We ran r²SCAN+rVV10 on AlNbCl₈ (space group Cmcm) and found that its formation energy is -1.67 eV per atom. We ran r²SCAN on LiAsTeSe (space group Cm) and found that its formation energy is -0.55 eV per atom. When SnCl₂ (space group P31m) is calculated with r²SCAN+rVV10, the formation energy is -1.19 eV per atom. Measurements on SnCl2 (Pnma) find a formation enthalpy of -325.1 kJ/mol (298 K, tabulated standard enthalpy of formation). We ran r²SCAN on Ni₂PtCl₆ (space group P3̄m1) and found that its formation energy is -0.78 eV per atom. We ran r²SCAN on BaZnSb (space group P4/nmm) and found that its formation energy is -0.70 eV per atom. We ran r²SCAN+rVV10 on Mn₂CuGa (space group P4/nmm) and found that its formation energy is -0.17 eV per atom. When LiBF4 (space group Pmn21) is calculated with PBE0, the formation energy is -3.09 eV per atom. When LiBF4 (orthorhombic) is measured, the formation enthalpy is -1876 kJ/mol (298.15 K). When Ta2H (space group C2/m) is calculated with r²SCAN, the formation energy is -0.12 eV per atom. In experiments on Ta2H (phase not stated), the formation enthalpy is -32.6 kJ/mol (single crystal, 298 K).